Simulation summary

Compound, Space group, Case, Method, Remark, Cell volume per atom [A^3/atom], experiment
HfPdS6Zr, "P1, no. 1", -, r2SCAN+D3(BJ), -, 20.5, -
SiI4, I-43m, -, rev-vdW-DF2, doubtful: two programs disagree under rev-vdW-DF2, 48.0, SiI4 (Pa-3): volume 42.98 Å³/atom (diffraction)
AsN9, "R-3, no. 148", -, HSE06+D3, -, 15.7, -
Cd4Hg3S2Se5, "R3m, no. 160", -, PBEsol, -, 21.9, -
CoMn4Ni4Pt, "P4/m, no. 83", -, LDA, not the ground state; doubtful, 10.8, -
F6HoLiRb2, "Fm-3m, no. 225", -, PBEsol, -, 15.4, -
BHfZr, "P2/m, no. 10", -1.6% biaxial strain in the (001) plane, PBEsol, -, 15.8, -
C16H10ZnN4O2, "P-1, no. 2", at 6 GPa, r2SCAN+D3(BJ), doubtful: the cell isn't fully relaxed, 8.1, -
Pt2PdMn3, P3m1, -, HSE12, not the ground state, 16.2, -
Ba5S6Sn, "C2/m, no. 12", -, PBEsol, -, 30.4, -
PdPtSb2Yb2, "P-4m2, no. 115", -, r2SCAN, -, 23.7, -
Ag2HgSiSe3Te, Cm, -1.5% biaxial strain in the (010) plane, HSE06, -, 27.0, -
Pb2S5Zn3, "R3m, no. 160", at 3 GPa, PBEsol, -, 22.8, -
ScTe2, Immm, +0.5% uniaxial strain along [010], PBEsol, -, 26.0, -
Fe3O4, Cmcm, at 10 GPa, PET-OMat-S (machine-learned potential), not the ground state, 9.8, Fe3O4 (Fd-3m) at ambient pressure: volume 10.57 Å³/atom (diffraction)
Ba2S6SnTi, "P4mm, no. 99", -1.6% biaxial strain in the (001) plane, SevenNet-0 (machine-learned potential), -, 26.6, -